Simulation summary

tetragonal dilithium tetrafluoroberyllate in #87 / r2SCAN+rVV10 / volume per atom 13.6 Å³ per atom [experimental value: Li2BeF4 (R-3): volume 10.82 Å³/atom (diffraction)]